With MGGAC, we obtain for Cu2CoCrO4 [C2/m] (remark: doubtful: the run may have ended in a false, metastable or unconverged electronic or spin state) a calculated band gap of 0.00 eV.
With HSE06+D3(BJ), we obtain for ScSb2Se2S2Br [C2/m] (uniaxial strain ε = +1% along [010]) a calculated lowest direct bandgap of 1.821 eV, a strain energy of 0.619 meV/atom and a tension-positive uniaxial stress of 0.823 GPa.
With PET-OMat-S (machine-learned potential), we obtain for tantalum digermanide [Fddd] an atomic volume of 16.5 Å³ per atom. In the lab, TaGe2 (P6222) shows a volume of 15.79 Å³/atom (diffraction).
With PET-MAD-S 1.6 (machine-learned potential), we obtain for LiY2Ag [P4/mmm] (remark: without LO-TO splitting) an ω_max(Γ) of 339 cm-1.